{"formula": "HfZrGe2O8", "sg": "I-4", "xc": "HSE06@PBE", "theoretical widest gap near the Fermi level [eV]": 6.102, "theoretical gap between filled and empty levels [eV]": 6.102}
{"formula": "Al1 B1 N1 P1", "sg": "P-6m2, #187", "case": "neutral antisite B on the P sublattice (B_P), 48-atom supercell, +1.5% in-plane biaxial strain, (0001)-oriented in the ordered crystal's frame", "xc": "DFT-HSE06", "remark": "doubtful", "theoretical widest gap near the Fermi level [eV]": 0.611}
{"formula": "rutile magnesium difluoride", "sg": "P4_2/mnm, #136", "case": "O at the F position (O_F), -2.4% equibiaxial strain parallel to (001), O doping level 6.25%", "xc": "HSE06@PBE", "remark": "doubtful", "theoretical widest gap near the Fermi level [eV]": 4.294, "lab value": "undoped MgF2 (P42/mnm): band gap 12.0 eV"}
{"formula": "carborundum", "sg": "Imm2, #44", "case": "N at the C position (N_C), +2.25% equibiaxial strain parallel to (110), N doping level 6.25%", "xc": "DFT-PBE", "theoretical widest gap near the Fermi level [eV]": 0.954, "theoretical gap between filled and empty levels [eV]": 0.000, "lab value": "undoped SiC (8-layer polytype, P63mc): band gap 2.8 eV (optical)"}
{"formula": "Mg1 Se2 Zn1", "sg": "P3m1, #156", "case": "neutral antisite Se on the Zn sublattice (Se_Zn), 36-atom host supercell", "xc": "DFT-PBE", "theoretical widest gap near the Fermi level [eV]": 1.010, "theoretical gap between filled and empty levels [eV]": 1.010}
{"formula": "In1 N2 Sc1", "sg": "P2/m, #10", "case": "S at the N position (S_N) (site 4 of 4), on 1 of 12 sublattice sites", "xc": "DFT (LDA)", "theoretical widest gap near the Fermi level [eV]": 1.325, "theoretical gap between filled and empty levels [eV]": 0.000}
{"formula": "SiGe", "sg": "R-3m", "case": "neutral Ge-on-Si antisite, 64-atom cell", "xc": "DFT-r2SCAN", "theoretical widest gap near the Fermi level [eV]": 0.631, "theoretical gap between filled and empty levels [eV]": 0.631, "lab value": "Si0.5Ge0.5 (alloy, amorphous): optical gap 1.45 eV (film, hydrogenated a-Si,Ge:H, about 50 at.% Ge, glow discharge, Tauc plot)"}
{"formula": "Ge4 Se3 Te1", "sg": "R3m, #160", "case": "neutral vacancy on the Ge sublattice (V_Ge) (3-fold site), 32-atom host supercell", "xc": "mBJ", "theoretical widest gap near the Fermi level [eV]": 0.272, "theoretical gap between filled and empty levels [eV]": 0.000}
{"formula": "zinc blende aluminium nitride", "xc": "AM05", "theoretical widest gap near the Fermi level [eV]": 3.192, "theoretical gap between filled and empty levels [eV]": 3.192, "lab value": "band gap 5.34 eV (zincblende)"}
{"formula": "C4 Si3 Sn1", "sg": "P-43m, #215", "case": "P at the Sn position (P_Sn), on 1 of 4 sublattice sites", "xc": "PBE0", "theoretical widest gap near the Fermi level [eV]": 2.254, "theoretical gap between filled and empty levels [eV]": 0.000}
{"formula": "Cd1 S2 Zn1", "sg": "P3m1, #156", "xc": "DFT-HSE06", "theoretical widest gap near the Fermi level [eV]": 2.644, "theoretical gap between filled and empty levels [eV]": 2.644}
{"formula": "gamma-trisilicon tetranitride", "sg": "Fd-3m, #227", "xc": "HSEsol", "theoretical widest gap near the Fermi level [eV]": 4.575, "theoretical gap between filled and empty levels [eV]": 4.575, "lab value": "band gap 5.05 eV"}
{"formula": "Ba1 O6 S2 Sr1", "sg": "Pm, #6", "xc": "DFT-HSE06", "theoretical widest gap near the Fermi level [eV]": 5.944, "theoretical gap between filled and empty levels [eV]": 5.944}
{"formula": "bismuth(III) telluride", "sg": "R-3m, #166", "case": "Pb at the Bi position (Pb_Bi), 7.14% Pb doping", "xc": "revPBE+D3(BJ)", "theoretical widest gap near the Fermi level [eV]": 0.297, "theoretical gap between filled and empty levels [eV]": 0.000, "lab value": "undoped Bi2Te3 (rhombohedral tetradymite, R-3m): band gap 0.15 eV (spectroscopy)"}
{"formula": "In1 N8 Sc4 Y3", "sg": "Pmmm, #47", "xc": "B3LYP", "remark": "doubtful", "theoretical widest gap near the Fermi level [eV]": 1.721}
{"formula": "CdS", "sg": "Imm2", "case": "In substituting for Cd, under -1% of biaxial strain in the (110) plane, 1 in 16", "xc": "RPBE", "theoretical widest gap near the Fermi level [eV]": 1.009, "theoretical gap between filled and empty levels [eV]": 0.000, "lab value": "undoped CdS (P63mc): band gap 2.4 eV (bulk)"}
{"formula": "Ga1 K3 O3", "sg": "C2/m, #12", "xc": "DFT-PBE", "theoretical widest gap near the Fermi level [eV]": 2.897, "theoretical gap between filled and empty levels [eV]": 2.897}
{"formula": "C5 Si3 Ti2", "sg": "P3m1, #156", "xc": "PBE0", "theoretical widest gap near the Fermi level [eV]": 2.651, "theoretical gap between filled and empty levels [eV]": 2.651}
{"formula": "Ga1 In1 S2", "sg": "Pmn2_1, #31", "xc": "DFT-r2SCAN", "theoretical widest gap near the Fermi level [eV]": 1.787, "theoretical gap between filled and empty levels [eV]": 1.787}
{"formula": "Hf1 S7 Se3 Sn4", "sg": "P1, #1", "case": "P at the Se position (P_Se) (site 1 of 3), on 1 of 6 sublattice sites", "xc": "DFT-PBE", "remark": "doubtful: the moment doesn't fit the electron count, so bands are partly filled on this k-mesh", "theoretical widest gap near the Fermi level [eV]": 0.336, "theoretical gap between filled and empty levels [eV]": 0.000}
{"formula": "Mg2PCl", "sg": "P3m1", "case": "neutral P vacancy, 36-atom cell", "xc": "DFT-PBE", "theoretical widest gap near the Fermi level [eV]": 1.286, "theoretical gap between filled and empty levels [eV]": 0.081}
{"formula": "Mg1 O2 Zn1", "sg": "R-3m, #166", "case": "N at the O position (N_O) (next to 3 Mg and 3 Zn), on 1 of 16 sublattice sites", "xc": "DFT-HSE06", "theoretical widest gap near the Fermi level [eV]": 2.418, "theoretical gap between filled and empty levels [eV]": 0.000, "largest spin moment on one atom [μB]": 0.461, "lab value": "Mg0.5Zn0.5O (alloy): band gap 4.5 eV (film, metastable solid solution)"}
{"formula": "Mo3 S5 Se3 W1", "sg": "Cm, #8", "xc": "HSE06@PBE", "theoretical widest gap near the Fermi level [eV]": 1.250, "theoretical gap between filled and empty levels [eV]": 1.250}
{"formula": "L-antimony(III) oxide fluoride", "sg": "Pnma, #62", "xc": "HSE06@PBE", "theoretical widest gap near the Fermi level [eV]": 4.237, "theoretical gap between filled and empty levels [eV]": 4.237}